DFT results

Compound  Space group  System  observed  Method  Result
CoSb3  Im-3, no. 204  -  density = 7.64 g/cm³ (skutterudite, 298 K, X-ray density), a = 9.039 Å  DFT (PBEsol)  density 7.768 g/cm^3; average nearest-neighbor distance ⟨dNN⟩ 2.503 Å; a-axis length 8.986 Å; avg. NN distance at the Co site (6 neighbors) 2.503 Å
Al3P2Sb  P3m1, no. 156  -  -  DFT (PBE)  density 3.089 g/cm^3; average nearest-neighbor distance ⟨dNN⟩ 2.430 Å; a-axis length 4.056 Å; cell length c 9.989 Å; avg. NN distance at the Al site (4 neighbors) 2.492 Å
In4PAs3  I-42m, no. 121  -  -  DFT (PBE)  density 5.153 g/cm^3; average nearest-neighbor distance ⟨dNN⟩ 2.627 Å; a-axis length 6.131 Å; cell length c 12.26 Å; avg. NN distance at the In site (4 neighbors) 2.655 Å
eta-AuSn4  Ccce, no. 68  -  a = 6.547, b = 11.757, c = 6.496 Å (X-ray diffraction, on the paper's own axes); AuSn4 (η, PtSn4 type, Aea2): density = 9.2 g/cm³  DFT (PBE)  density 8.465 g/cm^3; average nearest-neighbor distance ⟨dNN⟩ 2.913 Å; a-axis length 6.609 Å; lattice parameter b 11.98 Å; cell length c 6.657 Å; avg. NN distance at the Au site (8 neighbors) 2.924 Å
B2 CaCd  Pm-3m  -  a = 3.83 Å (bcc)  DFT (PBE)  density 4.459 g/cm^3; average nearest-neighbor distance ⟨dNN⟩ 3.329 Å; a-axis length 3.844 Å; avg. NN distance at the Ca site (8 neighbors) 3.329 Å
FeB-type HfSi  Pnma, no. 62  -  density = 10.27 g/cm³ (FeB type), a = 6.889, b = 3.772, c = 5.223 Å (diffraction, on the paper's own axes)  DFT (PBE)  density 10.00 g/cm^3; average nearest-neighbor distance ⟨dNN⟩ 2.590 Å; a-axis length 6.898 Å; lattice parameter b 3.792 Å; cell length c 5.245 Å; avg. NN distance at the Hf site (7 neighbors) 2.758 Å
Pt8Ge3Si  P-6m2, no. 187  -  -  r2SCAN meta-GGA  density 16.00 g/cm^3; average nearest-neighbor distance ⟨dNN⟩ 2.517 Å; a-axis length 4.118 Å; cell length c 12.77 Å; mean first-shell distance at the Pt site 2.868 Å
CuS  P6_3mc, no. 186  -  CuS (covellite, P63/mmc): density = 4.6 g/cm³  r²SCAN+D3(BJ)  density 4.703 g/cm^3; average nearest-neighbor distance ⟨dNN⟩ 2.217 Å; a-axis length 3.549 Å; cell length c 6.189 Å; d_min(Cu–any atom) 2.217 Å
NiIBr  R3m, no. 160  -  -  rev-vdW-DF2  density 5.637 g/cm^3; average nearest-neighbor distance ⟨dNN⟩ 2.619 Å; a-axis length 3.798 Å; cell length c 18.78 Å; avg. NN distance at the I site (3 neighbors) 2.678 Å
Sn3SiO8  P3m1, no. 156  -  -  DFT (PBE)  density 2.747 g/cm^3; average nearest-neighbor distance ⟨dNN⟩ 1.795 Å; a-axis length 5.989 Å; cell length c 9.971 Å; avg. NN distance at the Sn site (4 neighbors) 1.917 Å
wurtzite SiGe  -  at 4 gigapascals  -  DFT-LDA  density 4.218 g/cm^3; average nearest-neighbor distance ⟨dNN⟩ 2.340 Å; d_min(Si–any atom) 2.340 Å
NiCu2Al5  Pmm2  -  -  DFT (PBEsol)  density 4.857 g/cm^3; average nearest-neighbor distance ⟨dNN⟩ 2.521 Å; a-axis length 2.817 Å; lattice parameter b 3.643 Å; cell length c 10.68 Å; avg. NN distance at the Cu site (12 neighbors) 2.674 Å
beta-Si3N4  -  P63/m starting geometry  density = 3200 kg/m³, or 3.2 g/cm³ (β), a = 7.608, c = 2.911 Å (hexagonal, 298 K, hexagonal form with the shorter c axis)  DFT (PBE)  density 3.104 g/cm^3; average nearest-neighbor distance ⟨dNN⟩ 1.750 Å; a-axis length 7.686 Å; cell length c 2.934 Å; d_min(Si–any atom) 1.748 Å
Ga3InO6  Cm, no. 8  -  -  DFT (PBE)  density 5.851 g/cm^3; average nearest-neighbor distance ⟨dNN⟩ 1.910 Å; a-axis length 12.80 Å; lattice parameter b 3.177 Å; cell length c 6.010 Å; ∠(a, c) of the conventional cell 102.9 deg
Zr2CN  Imma  -  -  DFT (PBE)  density 6.867 g/cm^3; average nearest-neighbor distance ⟨dNN⟩ 2.321 Å; a-axis length 6.581 Å; lattice parameter b 9.310 Å; cell length c 6.582 Å
W2PtAl5  P4/mmm, no. 123  -  -  DFT (PBEsol)  density 9.656 g/cm^3; average nearest-neighbor distance ⟨dNN⟩ 2.713 Å; a-axis length 3.837 Å; cell length c 8.151 Å; avg. NN distance at the Pt site (12 neighbors) 2.740 Å
ReMoO6  P4/nmm  -  -  DFT (PBE)  density 5.693 g/cm^3; a-axis length 5.335 Å; cell length c 7.752 Å
Sr2HgH6  I4/mmm  -  -  r2SCAN meta-GGA  density 5.402 g/cm^3; average nearest-neighbor distance ⟨dNN⟩ 2.164 Å; a-axis length 4.216 Å; cell length c 13.21 Å; avg. NN distance at the Sr site (4 neighbors) 2.474 Å
Al3NP2  P3m1  -  -  r2SCAN meta-GGA  density 2.578 g/cm^3; average nearest-neighbor distance ⟨dNN⟩ 2.129 Å; a-axis length 3.609 Å; cell length c 8.959 Å; avg. NN distance at the P site (4 neighbors) 2.299 Å
Hf2TiNb2N5  R3m  -  -  DFT (PBEsol)  density 10.34 g/cm^3; average nearest-neighbor distance ⟨dNN⟩ 2.181 Å; a-axis length 3.107 Å; cell length c 38.08 Å; avg. NN distance at the Ti site (6 neighbors) 2.147 Å
CaCu5-type LaCu5  -  -  a = 5.169 Å (CaCu5 type)  DFT (PBEsol)  density 8.290 g/cm^3; average nearest-neighbor distance ⟨dNN⟩ 2.581 Å; a-axis length 5.099 Å; cell length c 4.063 Å; mean first-shell distance at the Cu site 2.522 Å
MoAs  I4_1md, no. 109  -  -  DFT (PBEsol)  density 8.925 g/cm^3; average nearest-neighbor distance ⟨dNN⟩ 2.536 Å; a-axis length 3.327 Å; cell length c 11.49 Å; avg. NN distance at the Mo site (6 neighbors) 2.539 Å
CdZnSSe  P3m1, no. 156  -  -  DFT (PBE)  density 4.866 g/cm^3; average nearest-neighbor distance ⟨dNN⟩ 2.482 Å; a-axis length 4.085 Å; cell length c 6.819 Å; avg. NN distance at the Zn site (4 neighbors) 2.459 Å
BaLi2S2  P-3m1, no. 164  -  -  DFT (PBEsol)  density 3.257 g/cm^3; average nearest-neighbor distance ⟨dNN⟩ 2.557 Å; a-axis length 4.239 Å; cell length c 7.056 Å; avg. NN distance at the Li site (4 neighbors) 2.540 Å
WTiSi  Cmcm, no. 63  -  -  DFT-LDA  density 9.887 g/cm^3; average nearest-neighbor distance ⟨dNN⟩ 2.572 Å; a-axis length 4.397 Å; lattice parameter b 8.623 Å; cell length c 4.603 Å; avg. NN distance at the Ti site (10 neighbors) 2.710 Å
Sr2RuPbO6  P4/mmm  -  -  DFT (PBEsol)  density 6.975 g/cm^3; average nearest-neighbor distance ⟨dNN⟩ 2.159 Å; a-axis length 4.084 Å; cell length c 8.271 Å; avg. NN distance at the Sr site (12 neighbors) 2.901 Å
AlP  R-3m, no. 166  -  AlP (sphalerite, F-43m): density = 2.36 g/cm³ (X-ray density)  DFT (PBE)  density 2.242 g/cm^3; average nearest-neighbor distance ⟨dNN⟩ 2.319 Å; a-axis length 3.881 Å; cell length c 19.74 Å; avg. NN distance at the Al site (4 neighbors) 2.455 Å
zinc-blende CuBr  -  sphalerite-type input structure  density = 5 g/cm³, a = 5.68 Å (cubic)  PBE+D3(BJ)  density 5.283 g/cm^3; average nearest-neighbor distance ⟨dNN⟩ 2.447 Å; a-axis length 5.650 Å; d_min(Cu–any atom) 2.447 Å
PbTiO2Te  I4mm, no. 107  -  -  DFT (PBEsol)  density 7.986 g/cm^3; average nearest-neighbor distance ⟨dNN⟩ 2.307 Å; a-axis length 3.641 Å; cell length c 13.01 Å; avg. NN distance at the Ti site (4 neighbors) 1.978 Å
MoAs2  I4/mmm, no. 139  -  -  PBE+D3(BJ)  density 8.672 g/cm^3; average nearest-neighbor distance ⟨dNN⟩ 2.733 Å; a-axis length 3.345 Å; cell length c 8.414 Å; avg. NN distance at the Mo site (8 neighbors) 2.733 Å
Re2HgGa  P4/mmm, no. 123  -  -  r2SCAN meta-GGA  density 16.59 g/cm^3; average nearest-neighbor distance ⟨dNN⟩ 2.664 Å; a-axis length 3.107 Å; cell length c 6.664 Å; avg. NN distance at the Hg site (14 neighbors) 3.071 Å
HfAu2  I4/mmm, no. 139  -  a = 3.52 Å (MoSi2 type)  DFT (PBEsol)  density 17.75 g/cm^3; average nearest-neighbor distance ⟨dNN⟩ 2.869 Å; a-axis length 3.518 Å; cell length c 8.657 Å; avg. NN distance at the Hf site (10 neighbors) 2.879 Å